DFT results

r2SCAN meta-GGA gives ScNbNi2Sn2(11-20) (space group R3m) (spin polarization neglected) a surface energy of 1.95 J/m². r2SCAN meta-GGA predicts that Ta3C (space group R-3m) has a formation energy of -0.43 eV per atom. HSE06 hybrid DFT gives BaGa2O4 (space group P63) a theoretical least direct gap of 4.88 eV. HSE06 hybrid DFT predicts that V2P3O10 (space group P21/m) (remark: without scattering by spins) has a mean lattice thermal conductivity with one isotope of each element at 300 K by the Boltzmann equation in HSE06 of 8.06 W/(m K). Boltzmann equation in the hybrid HSE06 gives chalcopyrite CdSnAs2 (space group I-42d) (temperature: 300) (remark: k-mesh untested) a mean lattice thermal conductivity at 300 K by the Boltzmann equation in HSE06 of 9.41 W/(m K), a lattice thermal conductivity in its worst direction at 300 K by the Boltzmann equation in HSE06 of 9.38 W/(m K) and a ratio of the best direction's lattice thermal conductivity to the worst's at 300 K by the Boltzmann equation in HSE06 of 1.01. As measured, CdSnAs2 (I-42d) has a thermal conductivity of 4 W/(m K) (298 K). r²SCAN+D3 gives GaS (space group R3m) a strongest Raman line above 50 cm⁻¹ of 190 cm⁻¹, a scattering efficiency of the strongest Raman line above 50 cm⁻¹ of 1888.1 10⁻⁹ per cm and steradian, a scattering efficiency of all the Raman lines above 50 cm⁻¹, longitudinal ones aside of 3205.8 10⁻⁹ per cm and steradian, a share of the strongest Raman line in the spectrum's area of 59 % and a highest vibration at Γ, without the longitudinal shift of 367 cm⁻¹. Experiment gives GaS (3-layer polytype, R3m) a highest zone-centre phonon of 358.7 cm⁻¹ (nanostructure, Raman). HSE06 hybrid DFT predicts that Y2Sc2Ga2O (space group I4/mmm) has a density of 4.93 g/cm³ and an energy above competing phases of -55 meV/atom. HSE06 hybrid DFT predicts that SrZnO2 (space group Pnma) has a theoretical least direct gap of 3.90 eV. Measurements on SrZnO2 (Pnma) find a band gap of 3.95 eV (nanostructure, optical absorption edge). ensemble Monte Carlo (on r²SCAN's valleys corrected by HSE06, with an input set by hand) gives BaGa2GeS6 (space group P1) (bands: hse06, direction: fastest, kelvin: 300, field: 100, length: 50, alpha: 0.69) (remark: with an input chosen by hand) a drift velocity of electrons at 100 kV/cm of 0.38 10⁷ cm/s, a mean energy of electrons at 100 kV/cm of 0.046 eV, a mean velocity of electrons over their first 50 nm at 100 kV/cm of 0.374 10⁷ cm/s and an electron mobility along the field by Monte Carlo of 42 cm²/(V s). r²SCANh gives MgCdO2 (space group Pna21) a volume of 13.7 Å³ per atom. r²SCAN, for the best-conducting or the mean polarisation predicts that HfAl4C4 (space group P-3m1) (remark: above a zero of ε1 at 0.71 eV that is too damped to count) has an energy of the lowest plasmon for the best-conducting or the mean polarisation of 20.07 eV. r²SCAN with the coupling to phonons predicts that Zr3GeN (space group Cmcm) has a Sommerfeld coefficient γ in r2SCAN of 7.19 mJ/(mol K²).